DFT results

We ran r²SCAN+rVV10 on Cd2GeS4 (Fd-3m) and found that its cell volume per atom is 21.2 Å^3/atom. When CoMnF6 (No. 2) is calculated with r²SCAN+U, the net magnetic moment μ is 0.00 μB/atom. When NaPr2OsO6 (No. 14) is calculated with r2SCAN (remark: 4f moments left out), the net magnetic moment μ is 0.00 μB/atom. When K3Cr2AgAs4 (No. 12) is calculated with HSE06, the Heyd–Scuseria–Ernzerhof (HSE06) energy gap E_g is 0.92 eV. We ran HSE06 on Li2MgSnS4 (Pmn21) and found that its computed electronic band gap is 3.49 eV. We ran r²SCAN+U on Ni2PtO4 (Imma) and found that its density is 8.14 g/cm³. We ran r2SCAN on TiVNiAl7 (I4/mmm) and found that its maximum local magnetic moment is 0.07 μB, its μ_0M is 0.01 T, its magnitude of the spin polarisation of the Fermi-level density of states is 4 % and its energetic preference for ferromagnetism over the lowest-lying alternative ordering is 0.0 meV per magnetic atom. When MnMo2I8 (No. 12) is calculated with r²SCAN+U+rVV10, the cell volume per atom is 37.1 Å^3/atom. We ran r2SCAN on trisilver tetroxide (No. 14) and found that its density is 7.04 g/cm³, its E_hull (compound itself excluded from the hull) is 45 meV atom⁻¹, its cohesion energy is 2.95 eV/atom and its DOS at the Fermi level is 0.38 per eV per atom. We ran r2SCAN on alpha-BaZr(PO4)2 and found that its formation enthalpy is -3.08 eV/atom. When scheelite-type lithium scandium tetrafluoride is calculated with r2SCAN, the net magnetic moment μ is 0.00 μB/atom. When NaMgAs (No. 216) is calculated with r²SCAN+rVV10, the cell volume per atom is 22.6 Å^3/atom. Experimentally, NaMgAs (P4/nmm) has a volume of 23.18 Å³/atom (diffraction). When ThCu2Ge2 (No. 139) is calculated with r2SCAN, the density is 9.55 g/cm³, the E_hull (compound itself excluded from the hull) is -48 meV atom⁻¹, the cohesion energy is 4.81 eV/atom and the DOS at the Fermi level is 0.31 per eV per atom. We ran r²SCAN+rVV10 on MgCN2 (R-3m) (remark: without LO-TO splitting) and found that its highest phonon wavenumber at q = 0 (without LO–TO splitting) is 2142 cm-1. We ran r2SCAN on Th2O2NH (No. 115) and found that its formation enthalpy is -2.82 eV/atom. We ran r2SCAN on LiHoSe2 (R-3m) and found that its cell volume per atom is 22.9 Å^3/atom. When Cs3Tl3Bi2 (No. 63) is calculated with PBE, the density is 5.70 g/cm³, the E_hull (compound itself excluded from the hull) is -26 meV atom⁻¹ and the cohesion energy is 1.94 eV/atom. When Mg4MoSiO9 (No. 115) is calculated with PBE, the net magnetic moment μ is 0.00 μB/atom. We ran r²SCAN+rVV10 on distrontium copper trioxide (No. 71) and found that its formation enthalpy is -2.38 eV/atom. When YMnFeO4 (No. 12) is calculated with r2SCAN, the density is 4.93 g/cm³, the E_hull (compound itself excluded from the hull) is 29 meV atom⁻¹ and the cohesion energy is 5.89 eV/atom. We ran HSE06 on Lu4In2O9 (No. 12) and found that its computed electronic band gap is 4.28 eV. When Gd6Te2S7 (P-31m) is calculated with r²SCAN+D3, the density is 6.11 g/cm³ and the E_hull (compound itself excluded from the hull) is 59 meV atom⁻¹. We ran r²SCAN+rVV10 on Cr2H3(NH2)3 (No. 35) and found that its net magnetic moment μ is 0.00 μB/atom. When MgMnF4 (No. 13) is calculated with r²SCAN+U+rVV10 (remark: the magnetic order is undecided), the net magnetic moment μ is 0.00 μB/atom.